GGA-PBEsol predicts that ilmenite-type nickel titanium oxide (uniaxial strain ∥ [0001]: -1%) has a net magnetization of 0.40 μ_B/atom. In experiments on unstrained NiTiO3 (R-3), the saturation moment per atom is 0.446 μB (in a saturating field, 1.5 K, pulsed-field magnetisation).
MS2 predicts that Cs2KVBr6 [Fm-3m] has a net magnetization of 0.20 μ_B/atom.
GGA-PBEsol gives BaCaMnCoO5 [I4/mmm, No. 139] (uniaxial strain ∥ [001]: -1%) a net magnetization of 0.56 μ_B/atom.
PBEsol+SOC predicts that GdZrSb [I4/mmm, No. 139] (under 4 GPa pressure) has a net magnetization of 2.47 μ_B/atom.
r²SCAN predicts that Na2Fe2OSe2 [I4/mmm, No. 139] (↑↓↑↓ spin order) has a net magnetization of 0.00 μ_B/atom.
r²SCAN predicts that Ti2WMoCo8 [P3m1, No. 156] (remark: doubtful) has a net magnetization of 0.89 μ_B/atom.
r²SCAN predicts that Co2Cu5Al [R-3m, No. 166] (uniaxial strain ∥ [0001]: -0.75%) has a net magnetization of 0.45 μ_B/atom.
r²SCAN predicts that Fe6In2SnSb [P-6m2] has a net magnetization of 1.56 μ_B/atom.